strained cells' stresses (r²SCAN+rVV10) run on ordered Cs1.5Na0.5S (space group P2_1/m), temperature: 600, bands: hse06, carriers: electrons, doping: 19 finished: longitudinal modulus, as AMSET was given it = 35 GPa
anisotropic Eliashberg theory in r²SCAN run on Hf4Zr3N8 (space group C2/m) finished: superconducting temperature by anisotropic Eliashberg theory in r2SCAN = 3.7 K
HSE06 run on scheelite-type ZrGeO4 finished: lattice thermal conductivity in its best direction at 300 K by the Boltzmann equation in HSE06 = 14.99 W/(m K)
r2SCAN run on Fe2MoAl (space group Fm-3m) finished: volume = 13.0 Å³ per atom
r2SCAN run on Y2Ni3In5 (space group Cmc2_1) finished: net moment = 0.00 μB per atom
r2SCAN run on orthorhombic MgSiN2 (space group Pna2_1) finished: lattice thermal conductivity in its best direction at 300 K by the Boltzmann equation in r2SCAN = 60.82 W/(m K)
the Bethe-Salpeter equation for an X-ray absorption spectrum (on r²SCAN's bands) run on rutile TiO2 (space group P4_2/mnm) finished: cross-section at the first peak of the O K edge by the Bethe-Salpeter equation = 2.03 Mb
Meep, on r²SCAN with the gap of HSE06 run on Tb2O2Te (space group I4/mmm) finished: wire-grid extinction ratio at 248 nm = 44.8 dB, wire-grid transmittance at 248 nm = 39 %
r²SCAN+rVV10 run on Ni2MnGa (space group I4/mmm) finished: calculated band gap = 0.00 eV [expt.: Ni2MnGa (phase not stated): band gap 0 eV (metallic, no gap)]
r²SCAN+U run on BaMo2(PO4)3 (space group Cc) finished: net moment = 0.00 μB per atom
DD-r²SCANH with spin-orbit coupling run on ordered Mg0.75Zn0.25O (space group Pm-3m) finished: calculated band gap = 5.94 eV
HSEsol run on CuIn3Sb2Te2 (space group P-4m2) finished: net moment = 0.00 μB per atom
r²SCAN+rVV10 run on YAlCO (space group R-3m) finished: volume = 13.0 Å³ per atom
r2SCAN run on MgMnTiS4 (space group Imma), (001) surface finished: work function = 6.49 eV
HSE06 run on LaMg4O(BO3)3 (space group Cm) finished: calculated least direct gap = 5.48 eV
the bands' velocities (r²SCAN, with PBEsol's spin-orbit correction) run on ThAgSn2 (space group I4/mmm) finished: plasma energy in r2SCAN = 3.61 eV
rev-vdW-DF2 run on GeSbSe (space group C2/m) finished: volume = 28.3 Å³ per atom
r²SCAN+rVV10 run on Ba2MgIr4Ge4 (space group Cmcm) finished: bulk modulus = 117 GPa
r2SCAN run on CsCl-type LiHg finished: net moment = 0.00 μB per atom
HSE06 run on kesterite-type Cu2MgSnSe4 finished: calculated band gap = 0.97 eV
r²SCAN+rVV10 run on CsErCdTe3 (space group Cmcm) finished: volume = 36.6 Å³ per atom [expt.: volume 36.59 Å³/atom (293 K, diffraction)]
r²SCANh run on Cu4TiS4 (space group I-42m) finished: net moment = 0.00 μB per atom
derived from displacements and Berry phases for the dielectric response (r²SCAN+U) run on olivine LiNiPO4 finished: lowest polar vibration = 222 cm⁻¹
r²SCANh run on RbScO2 (space group P63/mmc) finished: volume = 14.5 Å³ per atom [expt.: volume 14.63 Å³/atom (diffraction)]
r2SCAN run on Zr3SiC (023) (space group Cmcm) finished: surface energy = 2.15 J/m²
r²SCAN, with independent particles run on V2N (space group P-3m1) finished: film's extinction coefficient k at 193 nm = 1.91, film's refractive index n at 193 nm = 1.35, thickness for an optical density of 3 at 193 nm = 58 nm
r2SCAN run on Zr2Se (100) (space group Pnnm) finished: work function = 3.83 eV
HSE06 run on Na2CrO4 (space group Cmcm) finished: calculated least direct gap = 4.27 eV
r2SCAN run on Er4Pd7Ga6 (space group Im-3m) finished: density = 10.10 g/cm³, energy above competing phases = 1 meV/atom, states at Fermi level = 0.47 per eV per atom
r2SCAN run on Sr7SnSb2O2 (space group I4/mmm), no spin finished: calculated band gap = 0.41 eV
r2SCAN run on V3Ga2N (space group P4132), (211) surface finished: surface energy = 1.99 J/m²
r²SCAN+U run on NiMnV4O12 (space group C2) (remark: without scattering by spins) finished: lattice thermal conductivity along a at 300 K by the Boltzmann equation in r2SCAN+U = 2.32 W/(m K), lattice thermal conductivity along b at 300 K by the Boltzmann equation in r2SCAN+U = 2.25 W/(m K), lattice thermal conductivity along c at 300 K by the Boltzmann equation in r2SCAN+U = 3.75 W/(m K), lattice thermal conductivity in its best direction at 300 K by the Boltzmann equation in r2SCAN+U = 3.75 W/(m K), mean lattice thermal conductivity with one isotope of each element at 300 K by the Boltzmann equation in r2SCAN+U = 2.69 W/(m K)